First-principles data

When Rb2PdF5 in P4/mmm (+2.4% biaxial strain in the (100) plane, other dimensions held) is calculated with PBEsol, the min. optical phonon freq. at Γ (imag. as negative) is 32.82 1/cm.
When triclinic Au6ZnCu2 in No. 2 is calculated with HSE06 (remark: doubtful: the cell and its end members may not have kept one structure), the alloy formation enthalpy from the C2/m parent compounds Au2Cu and Au2Zn is -10.47 meV per atom.
We ran PBEsol on tetragonal Co2FeZn in No. 123 (remark: without LO-TO splitting) and found that its maximum zone-center phonon frequency (no LO-TO splitting) is 306 1/cm.
When tetragonal AuIn3As2Te2 in No. 115 (at 8 GPa) is calculated with PBEsol+D4, the cell volume per atom is 26.7 A^3/atom.
When orthorhombic PdZn3 in No. 63 is calculated with r2SCAN, the cell volume per atom is 14.0 A^3/atom.
When monoclinic Lu4Si3GeO14 in No. 6 is calculated with r2SCAN+rVV10, the cell volume per atom is 12.3 A^3/atom.
We ran PBEsol on trigonal Cs2KNb3O9 in No. 156 and found that its electron band mass is 1.40 m₀.
When Al4TeS5 in P1 is calculated with r2SCAN, the average high-frequency dielectric constant is 5.069 and the directionally averaged long-wavelength refractive index is 2.251.
We ran HSE06 on tetragonal Cu2GaBSe4 in No. 82 and found that its ΔH_f is -0.43 eV atom⁻¹.
When monoclinic KTl2InBr4 in No. 10 (-2.4% biaxial strain in the (100) plane) is calculated with PBE0, the calculated band gap is 2.97 eV.
We ran LDA on CsKBaMnBr6 in P3m1 and found that its magnetization M is 0.50 μ_B/atom.
When 10H-SiC in No. 156 (at 12 GPa) is calculated with PBEsol (remark: without LO-TO splitting), the maximum zone-center phonon frequency (no LO-TO splitting) is 993 1/cm. Measurements on SiC (3C (zinc blende), F-43m) at ambient pressure find a highest zone-centre phonon of 797.5 cm⁻¹ (292 K, FTIR reflectance).
We ran SevenNet-0 (machine-learned potential) on orthorhombic Pb3SeO4I2 in No. 38 and found that its cell volume per atom is 23.2 A^3/atom.
When tetragonal AgBO2 in No. 122 is calculated with r2SCAN+rVV10, the crystallographic density D_x is 6.816 g/cm³, the mean nearest-neighbour (NN) spacing is 1.723 angstrom, the lattice constant a is 4.665 angstrom, the unit-cell edge length c is 6.749 angstrom and the minimum pair distance r_min around Ag sites is 2.392 angstrom.
We ran PBEsol on rhombohedral BiFeO3 in R3c (+1% biaxial strain in the (10-10) plane) and found that its magnetization M is 0.00 μ_B/atom. Measurements on BiFeO3 (perovskite) find a saturation moment per atom of 0.01 μB (in a saturating field, 5 K, weak ferromagnetism of canted antiferromagnet, epitaxial film, SQUID magnetometry).
When rhombohedral BeZn4Te5 in No. 160 is calculated with r2SCAN, the cell volume per atom is 27.4 A^3/atom.
When rhombohedral Cd3ZnSTe3 in No. 160 (-1.5% biaxial strain in the (11-20) plane) is calculated with PBEsol, the cell volume per atom is 29.6 A^3/atom.
When Hf2ZrSeTe5 in P3m1 is calculated with r2SCAN+rVV10, the calculated band gap is 0.00 eV.
We ran r2SCAN on InGaB2N4 in I-42m and found that its electron band mass is 0.28 m₀.
We ran TM on CaFe2Al3 in P4/mmm and found that its ΔH_f is -0.17 eV atom⁻¹.
When tetragonal CdHg2Zn2Se5 in No. 119 is calculated with PET-OMAD-S (machine-learned potential), the cell volume per atom is 25.9 A^3/atom.
We ran PBEsol on Fe5Ir in C2/m and found that its lattice constant a is 9.083 angstrom, its b lattice parameter is 2.841 angstrom, its unit-cell edge length c is 5.732 angstrom, its crystallographic density D_x is 11.14 g/cm³, its mean nearest-neighbour (NN) spacing is 2.443 angstrom and its conventional-cell β is 108.2 deg.
We ran r2SCAN on rhombohedral MgLu2SiO6 in No. 148 and found that its ΔH_f is -3.38 eV atom⁻¹.
When monoclinic TaNbO2Br4I2 in No. 8 (+0.8% uniaxial strain along [001]) is calculated with rVV10, the calculated minimum direct band gap is 0.926 eV.